1. SnGeSe2 (Pmc21), sheet, 3 layers: DFT-r2SCAN theoretical bandgap 0.7 eV
2. 2H-SiC(11-20) surface (P63mc, No. 186), H-passivated thin film, t = 6.2 Å: HSE06@PBE theoretical bandgap 4.4 eV [lab value: bulk SiC (2H, P63mc): band gap 3.2 eV]
3. stishovite (SiO2) (P42/mnm, No. 136), (100) face, 10.5 Å thick layer: DFT-PBEsol theoretical bandgap 4.7 eV [lab value: bulk SiO2 (P42/mnm): optical gap 8.75 eV (single crystal, 290 K, optical absorption threshold)]
4. rhombohedral BiSbTe3 (R3m, No. 160), atomically thin sheet, 1-layer-thick film: PBE0@PBE theoretical bandgap 1.8 eV